Calculations on the (100) surface plane of ordered W0.6Mo0.4 [No. 12] (d_slab = 13.0 Å) with PBE yield a work function of 4.33 eV.
With r²SCAN, we obtain for the (001) surface plane of Ta2NbSi6 [No. 21] (d_slab = 13.1 Å) a work function of 4.19 eV.
Calculations on the (111) surface of alpha-AuTi3 [Pm-3m] (11.6 Å film) with r²SCAN yield a work function of 4.34 eV.
With PW91, we obtain for the (100) surface of WP2 [Cmc21] (9.5 Å film) a work function of 4.89 eV.
With PBE, we obtain for the (010) surface of orthorhombic PtSi [Pnma] (3.6 Å film) a work function of 5.01 eV. In experiments on PtSi (Pnma), the work function is 5.4 eV (approximate mid-value of reported values).
Calculations on the (111) surface plane of Pd [No. 225] (d_slab = 8.9 Å) with PBEsol yield a work function of 5.38 eV. As measured, the (111) surface of Pd (Fm-3m) has a work function of 5.55 eV ((111) face).
With r²SCAN, we obtain for the (100) surface plane of rutile VO2 (d_slab = 11.3 Å) a work function of 6.00 eV. As measured, VO2 (P21/c) has a work function of 4.81 eV.
With PBE, we obtain for the (11-20) surface plane of Si2CGe [No. 156] (d_slab = 8.6 Å) a work function of 4.55 eV.